DFT results

Within r²SCAN+U, AgV2O6 (space group P-1) is found to have a maximum local moment m_max of 0.37 Bohr magnetons, a saturation magnetisation μ_0M_s of 0.00 T and an energy by which FM order is favored over the best competing order of -47 meV per magnetic atom.
Within HSE06, with r²SCAN's spin-orbit correction, HgCd2Te2Se (space group Cmc21) is found to have a calculated bandgap of the photodiode absorber of 0.82 eV.
ZnAlON (space group Pca21) was studied in r²SCAN+rVV10, where its shear modulus G equals 81 GPa and its Young's modulus equals 211 GPa.
The (10-10) surface of Sc3P2Te (space group P63/mmc) was studied in r²SCAN, where its surface energy σ equals 0.90 J/m^2.
A (100) slab of Ta2NiAs (space group P21/m) (nonmagnetic calculation) was studied in GGA-PBEsol, where its workfunction equals 4.44 eV.
Ag4Au4Sn (space group I4/mmm) was studied in r²SCAN+rVV10, where its transport spin polarization (negative if minority spins dominate) equals 0.00 %, its r.m.s. velocity on the Fermi surface equals 11.18 10⁵ m/s, its minimum plasma frequency over all directions equals 6.76 eV, its resistivity–mean free path product equals 11.6 10⁻¹⁶ Ω m², its ρλ along the best axis equals 10.4 10⁻¹⁶ Ω m² and its product of bulk resistivity and mean free path along the least favourable axis equals 12.3 10⁻¹⁶ Ω m².
Within r²SCAN+rVV10, Pt2Mo-type MoNi2 is found to have a plasma frequency along the a axis of 7.01 eV, a Drude plasma frequency for E ∥ b of 4.81 eV, an intraband plasma frequency for c-axis polarisation of 4.09 eV and a max. eigenvalue of the ωp tensor of 7.01 eV.
SnP2S6 (space group R3) was studied in TASK, where its calculated min. direct gap minus Eg (TASK mGGA) equals 0.00 eV.
Within PBEsol, with the gap widened to HSE06's, CdAs2O6 (space group P-31m) is found to have an electronic dielectric constant with a scissor shift to the HSE06 band gap of 3.6 and a static dielectric constant ε0 with a scissor correction to the HSE06 gap of 10.8.
Within r²SCAN, Hf5NbC6 (space group C2/m) is found to have an atomic volume of 12.2 Å³/atom.
Rb2BaOsO6 (space group R-3) was studied in r²SCAN, where its calculated smallest direct gap equals 1.35 eV and its calculated Eg^SOC equals 1.30 eV.
A (11-23) slab of Hf6O (space group R-3) was studied in r²SCAN, where its workfunction equals 3.89 eV.
TlPb (space group P4/mmm) was studied in r²SCAN, where its incompressibility equals 38 GPa.
Na4NiSb2O8 (space group P21/c) was studied in r²SCAN+U, where its incompressibility equals 31 GPa.
Within r²SCAN, the (041) surface of La2Ni2Ag (space group Cmmm) (no spin) is found to have a surface energy σ of 0.86 J/m^2.
Within HSE06 fit to orders, Monte Carlo, Na2MnO3 (space group C2/m) (transition: Néel) is found to have a Néel temperature from HSE06 energy mapping of 32 K.
Within r²SCAN, L12 TiZn3 (space group Pm-3m) is found to have a formation enthalpy of -0.22 eV/atom.
Mg3Ru2 (space group P4132) was studied in r²SCAN, where its r.m.s. velocity on the Fermi surface equals 2.74 10⁵ m/s, its plasma frequency along the a axis equals 2.13 eV, its Drude plasma frequency for E ∥ b equals 2.13 eV and its intraband plasma frequency for c-axis polarisation equals 2.13 eV.
CdMoO2(PO4) (space group P21/c) was studied in BSE on r²SCAN, where its X-ray linear dichroism (XLD) at the oxygen K edge equals 1.31 Mb and its Bethe-Salpeter exciton binding energy Eb of the first O 1s absorption peak equals 1.5 eV.
Within r²SCAN+U, Cu6CrO8Cl (space group Fm-3m) is found to have a crystallographic density Dx of 5.46 g/cm³, an energy above the lowest-energy combination of other phases of 23 meV atom⁻¹ and an electronic DOS g(EF) of 0.03 per eV per atom.
A (10-10) slab of Pm4HgS2 (space group P63/mmc) was studied in r²SCAN+rVV10, where its workfunction equals 2.98 eV.
A (21-31) slab of Pr6MoO12 (space group R-3) was studied in r²SCAN, where its surface energy σ equals 0.73 J/m^2.
Within r²SCAN, Y2Rh3Ge (space group R-3m) is found to have a crystallographic density Dx of 8.77 g/cm³, an energy above the lowest-energy combination of other phases of -13 meV atom⁻¹, an energy of cohesion of 5.67 eV/atom and an electronic DOS g(EF) of 0.53 per eV per atom.
Within r²SCAN, alpha-Y2Si2O7 (space group P-1) is found to have a shear modulus G of 56 GPa and a Young's modulus of 148 GPa. Experimentally, Y2Si2O7 (C2/m) has a shear modulus of 65 GPa and a Young's modulus of 170 GPa.
Within r²SCAN, ordered ZnSn0.5Si0.5Sb2 (space group I-4) is found to have a total magnetic moment per atom of 0.00 μ_B/atom.
monoclinic LaTaO4 (space group P21/c) was studied in r²SCANh, where its calculated band gap equals 4.87 eV.
wurtz-stannite Ag2CdSiS4 was studied in r²SCAN, where its electronic contribution to the dielectric constant from r2SCAN equals 5.77.
Zn5In2S8 (space group I-4m2) was studied in r²SCAN, where its atomic volume equals 21.6 Å³/atom.
Hg3Te2Se (space group Imm2) was studied in r²SCAN+rVV10, where its crystallographic density Dx equals 7.91 g/cm³, its energy above the lowest-energy combination of other phases equals 14 meV atom⁻¹, its energy of cohesion equals 1.83 eV/atom and its electronic DOS g(EF) equals 0.01 per eV per atom.
Within r²SCAN, a (212) slab of AgCdSeF (space group Pmma) (remark: perhaps lowered by a distortion) is found to have a surface energy σ of 0.14 J/m^2.
RhAs2 (space group P21/c) was studied in HSE, where its HSE06 lattice thermal conductivity in the a direction at 300 K from the phonon BTE equals 31.99 W m-1 K-1, its lattice thermal conductivity along the b axis at 300 K from the Boltzmann transport equation with HSE06 equals 35.93 W m-1 K-1, its κL along c at 300 K (HSE06, phonon BTE) equals 34.67 W m-1 K-1, its MFP below which phonons contribute 50% of κ_lat at 300 K (HSE06, BTE) equals 103.6 nm, its average isotopically pure lattice thermal conductivity at 300 K (BTE, HSE06) equals 33.42 W m-1 K-1 and its fraction of the scattering of heat-carrying phonons arising from four-phonon (4ph) processes in an HSE06 Boltzmann transport calculation at 300 K equals 3.8 %.
The (100) surface of LiYB12 (space group Fm-3m) was studied in r²SCAN, where its surface energy σ equals 2.53 J/m^2.